When PbZrSe3 (space group P4mm) is calculated with MACE-MPA-0 (machine-learned potential), the volume is 32 Å³/atom. We ran PET-OMat-S (machine-learned potential) on Mg3Cd2Zn3S8 (space group Cmm2) and found that its compression modulus is 59 GPa. When TiMoN₂ (space group C2) is calculated with DFT-PBEsol, the average Mo-site bond length (6 nearest neighbors) is 2.164 Å. We ran DFT-PBEsol on HfAl₂BaO₆ (space group R32) and found that its hole effective mass (harmonic mean over directions) is 1.054 m_e. We ran DFT-PBEsol on VCo3GeSi3 (space group R3) and found that its ΔE_f is -0.4 eV/atom. Measurements on Te (P3221) find a band gap of 0.33 eV. When Te-I is calculated with GW (G₀W₀@PBEsol), the calculated direct band gap is 0.455 eV. Measurements on unstrained NbKO3 (Amm2) find a refractive index of 2.33 (at 633 nm). Measurements on unstrained NbKO3 (Pm-3m) find an electronic permittivity of 4.69. Measurements on unstrained NbKO3 (orthorhombic, Amm2) find a size of the birefringence of 0.1789 (single crystal, at 532 nm). When NbKO₃ (space group Pm3̄m) (+0.75% biaxial strain in the (001) plane) is calculated with DFT-PBEsol, the lowest optical-branch frequency at the BZ center (negative for an imaginary mode) is -234.1 cm^-1, the average electronic part of the relative permittivity is 6.583, the polarization-averaged long-wavelength refractive index is 2.566 and the signed birefringence (n_ε − n_ω) is -0.010. When Hf2Se3Te (space group Pm) is calculated with DFT (LDA) (remark: doubtful: it includes the strain energy of another functional's geometry), the E − E(P21/m ordering) is 0.921 meV/atom. When ZnGeN₂ (space group R3m) (+1.6% biaxial strain in the (0001) plane, other dimensions held) is calculated with DFT (LDA), the average nearest-neighbor distance is 1.875 Å, the shortest Ge nearest-neighbour distance is 1.780 Å and the largest Ge–ligand distance in the first coordination shell is 1.979 Å. When SnTiPbSrO₆ (space group P4₂/mmc) is calculated with MACE-MPA-0 (machine-learned potential), the ΔE_f is -2.4 eV/atom. When Sr2MgWO6 (space group I4/m) (-0.5% uniaxial strain along [001]) is calculated with DFT (LDA), the average lateral strain is 0.151 %. When InLiAsCl (space group P6̄m2) is calculated with PET-MAD-S 1.6 (machine-learned potential), the volume is 27 Å³/atom. When Ga0.5Al1.5O3 (alloy, R-3c) is measured, the band gap is 7.88 eV (film, XPS energy-loss onset). We ran GW (G₀W₀@PBE) on ordered Ga₀.₅Al₁.₅O₃ (space group R3̄) and found that its calculated direct band gap is 7.393 eV. When NaSb (space group P4/mmm) is calculated with optB88-vdW, the near-Fermi-level density of states (DOS, window half-width ≈ 0.2 eV) is 0.351 states/eV per atom and the mean carrier speed at the Fermi energy is 11.10 10⁵ m/s. When Hf₂BiKO₆ (space group Pmm2) (-1.5% uniaxial strain along [100]) is calculated with PET-OMat-S (machine-learned potential), the volume is 14 Å³/atom. When ordered InP₀.₈₇₅As₀.₁₂₅ (space group R3) is calculated with DFT-PBEsol, the cell length a is 10.19 Å, the c-axis length is 12.46 Å, the ρ_calc is 5.384 g/cm^3 and the average nearest-neighbor distance is 2.538 Å. We ran PET-OMat-S (machine-learned potential) on ordered CdSe₀.₄Te₀.₆ (space group I4̄m2) (at 1 GPa) and found that its volume is 33 Å³/atom. When NiAs-type NiS (+1.2% biaxial strain in the (11-20) plane) is calculated with DFT-PBEsol, the lattice strain perpendicular to the (112̄0) planes is -1.574 %. We ran DFT-PBEsol on Zn₃MgS₂Se₂ (space group Amm2) and found that its volume is 22 Å³/atom. When Sn₄ZnCdO₁₀ (space group Amm2) (-1% biaxial strain in the (010) plane) is calculated with MACE-MPA-0 (machine-learned potential), the volume is 14 Å³/atom. We ran PBEsol0 on GeCr₂SiTe₆ (space group R3) (remark: doubtful: the step to a band edge, which was taken from another method's bands, may not hold here) and found that its calculated band gap E_g is 1.4 eV. When NiIrRuSi₆ (space group P3m1) is calculated with DFT-PBEsol (remark: doubtful: it includes the strain energy of another functional's geometry), the ΔE_f is -0.4 eV/atom. When PbHgTe2 (space group R-3m) is calculated with PET-MAD-S 1.6 (machine-learned potential), the elastic stiffness c44 is 6.08 GPa. We ran EAM (force field) on Cu₅Pt (space group P2/m) and found that its volume is 12 Å³/atom.